First-principles data

Q: What does DFT-PBEsol give for In3Ga2Al2Sb7 in R3m?
A: The volume is 31.3 Å3/atom.

Task: estimate the DFT-r2SCAN result for Ca4Sn3As5 in Cm.
Answer: volume 25.1 Å3/atom

Q: What does DFT-r2SCAN give for CdBeSeTe in P3m1?
A: The volume is 25.7 Å3/atom.

Q: What does DFT-r2SCAN give for HgZnSe2 in P-4m2?
A: The volume is 26.0 Å3/atom.

Q: What does DFT-PBEsol give for BaSrSe2O8 in R-3?
A: The volume is 15.6 Å3/atom.

Q: What does WC give for Pb2SnS2Te in P-3m1 (-1.2% uniaxial strain along [0001])?
A: The volume is 27.1 Å3/atom.

Task: estimate the PET-MAD-S 1.6 (machine-learned potential) result for CsLi2TaS4 in I-42m.
Answer: volume 26.5 Å3/atom

Task: estimate the MACE-MPA-0 (machine-learned potential) result for PbNb2O6 (lead niobate) in C2/m.
Answer: volume 15.6 Å3/atom
When PbNb2O6 (R3m) is measured, the volume is 13.62 Å³/atom (diffraction).